{"formula": "FeCl3", "sg": "P63/mcm", "xc": "r2SCAN+U+rVV10", "mean atomic volume [Å³/atom]": 24.1, "experiment": "FeCl3 (R-3): volume = 23.12 Å³/atom (diffraction)"}